Computed values

Formula	Symmetry	System	observed	Functional	Remark	Cell volume per atom [Å³/atom]
hexagonal InBiS2	P-6m2, hexagonal	-	-	SCAN	-	28.7
trigonal HfNbCrN3	P3m1, trigonal	+1% uniaxial strain along [0001]	-	SevenNet-l3i5 (machine-learned potential)	-	10.5
tetragonal ordered GaP0.75As0.25	P-4m2, tetragonal	-	-	DFT-PBEsol	-	21.2
orthorhombic zirconium orthosilicate	Cmmm, orthorhombic	-	ZrSiO4 (I41/amd): volume 10.90 Å³/atom (diffraction)	PW91	-	10.5
hexagonal Cu2ScAlO4	P-6m2, hexagonal	-1.5% biaxial strain in the (11-20) plane	-	MACE-MPA-0 (machine-learned potential)	-	11.5
monoclinic ordered AlAs0.25Sb0.75	Cm, monoclinic	-0.75% biaxial strain in the (010) plane	-	PET-OMat-S (machine-learned potential)	-	28.1
InAlSbAs	Pmm2	-	-	PET-MAD-S 1.6 (machine-learned potential)	-	28.7
Nb2InC MAX phase	P63/mmc	+0.75% biaxial strain in the (11-20) plane	-	CHGNet 0.3.0 (machine-learned potential)	-	16.3
SiS2-type beryllium chloride	-	+2% biaxial strain in the (100) plane	unstrained BeCl2 (Ibam): volume 22.58 Å³/atom (diffraction)	r²SCAN+D3(BJ)	-	22.4
monoclinic Sb4Se3SI4	Pm, monoclinic	+2% uniaxial strain along [100]	-	PET-OMAD-S+D3(BJ) (machine-learned potential)	-	28.0
trigonal CdHgZn2Se4	P3m1, trigonal	P3m1 order with 40% unlike pairs	-	Stillinger-Weber (force field)	-	25.2
cubic Na2YAuCl6	Fm-3m, cubic	at 2 GPa	-	DFT-PBE	-	28.3
monoclinic MgCuW2O8	P2, monoclinic	-	-	PET-OMat-S (machine-learned potential)	-	11.4
orthorhombic In2BPSb2	Imm2, orthorhombic	-	-	DFT-PBEsol	-	25.2
tetragonal SbI2	I4/mmm, tetragonal	-	-	PBE+D3	-	33.9
Ba2N	R-3m	-	volume 35.03 Å³/atom (293 K, diffraction)	r²SCAN+D3(BJ)	-	34.7
monoclinic In2AlGaO6	Cm, monoclinic	-3% biaxial strain in the (100) plane	-	DFT-PBEsol	-	11.7
monoclinic Pb2CGe	Cm, monoclinic	-	-	DFT-r2SCAN	-	23.9
hexagonal PbBe3O4	P-62c, hexagonal	-	-	MACE-MPA-0 (machine-learned potential)	-	10.7
orthorhombic ordered Ba0.5Sr0.5Al4	Cmmm, orthorhombic	-0.8% uniaxial strain along [100]	-	DFT-PBE	-	22.9
monoclinic Ag2Cu3NiSn2	Pm, monoclinic	-3% biaxial strain in the (100) plane	-	PET-OMat-S (machine-learned potential)	-	15.6
rhombohedral PbCdTe2	R-3m, rhombohedral	-	-	DFT-PBEsol	-	29.8
tetragonal NiAl7	I4/mmm, tetragonal	+1.2% biaxial strain in the (001) plane	-	PET-OMAD-S (machine-learned potential)	-	15.2
orthorhombic ordered Mg0.5Zn0.5O	Imma, orthorhombic	-	-	SevenNet-l3i5 (machine-learned potential)	-	9.9
ZnTe	F-43m	-	volume 28.08 Å³/atom (diffraction)	DFT-PBEsol	-	27.7
tetragonal MgSnO2	P4mm, tetragonal	-	-	rev-vdW-DF2	-	18.0
MgSnN2	R3m	+3% uniaxial strain along [0001]	-	revPBE+D3(BJ)	-	14.3
rhombohedral vanadium(III) chloride	R-3, rhombohedral	+1.5% biaxial strain in the (0001) plane	unstrained VCl3 (R-3): volume 22.62 Å³/atom (diffraction)	rVV10	not the ground state	22.9
hcp Ru	P63/mmc	-1% biaxial strain in the (0001) plane	unstrained Ru (P63/mmc): volume 13.55 Å³/atom (diffraction)	DFT-PBEsol	-	13.1
GeF2	P212121	-	volume 16.73 Å³/atom (diffraction)	rev-vdW-DF2	-	15.9
triclinic Sr3Cr2Ge4O14	P1, triclinic	-	-	PBE+U	-	13.8
tetragonal V5B2Si	I4/mcm, tetragonal	-2% uniaxial strain along [110]	unstrained V5B2Si (I4/mcm): volume 11.38 Å³/atom (diffraction)	DFT-PBE	-	11.1